Computed values

r²SCAN+rVV10 predicts that La₄YON₄ in I4/m, tetragonal has a formation energy of -2.0 eV per atom. r2SCAN predicts that Li₆HgSi₃Te₂S₈ in C2, monoclinic has a formation energy of -1.0 eV per atom. r2SCAN gives Ir₅Ge₃ (0 3 1) in Pbam, orthorhombic a surface energy of 1.6 J/m². evGW0 gives Sr₂Cd₂P₂Se in R3̄m, rhombohedral a calculated band gap of 2.1 eV. r2SCAN predicts that NASICON-type NaSn₂(PO₄)₃ (011̄2) in R3̄, rhombohedral has a surface energy of 1.0 J/m². r2SCAN gives the (10-1) surface of Na3Mg2SbO6 in C2/m a surface energy of 1.0 J/m². r²SCAN+rVV10 gives K2HgTe in Fm-3m a volume of 34 Å³ per atom. r²SCAN+rVV10 gives BaHgSe2 in I4/mcm a formation energy of -1.3 eV per atom. r2SCAN gives Y₄Hf₄N₇ in P3̄m1, trigonal a shear modulus of 141 GPa and a Young's modulus of 343 GPa. r2SCAN gives the (0001) surface of YCu8 in R-3m (slab: large) an adsorption energy of H by r2SCAN of -0.41 eV, an adsorption energy of S by r2SCAN of -1.24 eV and an adsorption energy of H less that of S by r2SCAN of 0.82 eV. the study of a defect (r²SCAN+rVV10, against HSE06's band edges) gives substitutional As on the Se site (AsSe) in Se₂S₇ in P3₁, trigonal a defect's formation energy in mid-gap, under the growth that favours it of 1.05 eV. In experiments on BeAl2O4 (Pnma), the volume is 8.14 Å³/atom (diffraction). r2SCAN predicts that BeAl₂O₄ in R3̄, rhombohedral has a volume of 10 Å³ per atom. r2SCAN gives RbSc₃Ti₃N₇ in R3m, rhombohedral a share of the equilibrium shape on its main form of face of 66 %, an elongation of the equilibrium shape of 1, a sphericity of the equilibrium shape of 0.63 and a formation energy of a 5 nm particle of -1.693 eV per atom. r2SCAN gives Ca₄Rh₃H₁₂ in Im3̄m, cubic a volume of 10 Å³ per atom. r²SCAN+rVV10 gives Cs₆Li₅AlAs₂Te₂S₂ in Pccm, orthorhombic a formation energy of -1.1 eV per atom. r2SCAN predicts that a neutral N vacancy defect (VN) in Zr₇Nb₂N₉ in Fm3̄m, cubic (N-rich conditions) has a formation energy of 0.5 eV.